Computed values

Formula  Space group  System  experiment  Functional  Result
Nb2W2Ge3Si5  P4mm  -  -  HSE06  atomic volume 14.5 Å³ per atom
SrGe2Cl6  C2/m  -  -  r2SCAN+rVV10  atomic volume 26.7 Å³ per atom
KCsS  F-43m  -  -  LDA  calculated direct band gap 2.232 eV
CdZnS2  Pmn21  -  -  PBEsol  static εr 9.6
HfAg2Sr2Se5  C2/m  -  -  PBEsol  average distance from the Ag site to its 4 nearest neighbors 2.677 angstrom
wolframite-type VInO4  P2/c  +1.5% (100) biaxial strain  unstrained VInO4 (Cmcm): volume 13.53 Å³/atom (diffraction)  PET-OMat-S (machine-learned potential)  atomic volume 11.7 Å³ per atom
SnCuNi2  I4/mmm  -2% (001) biaxial strain  -  r2SCAN  lattice parameter along the a axis 3.780 angstrom; c 7.159 angstrom; mass per unit volume 9.727 g/cc; average nearest-neighbour interatomic distance 2.603 angstrom; minimum distance from Cu to its nearest neighbors 2.603 angstrom; longest Cu–neighbour distance in the first coordination sphere 2.673 angstrom
LiNaSO4  I-4  -  LiNaSO4 (P31c): volume 11.83 Å³/atom (296 K, diffraction)  PBEsol  atomic volume 13.6 Å³ per atom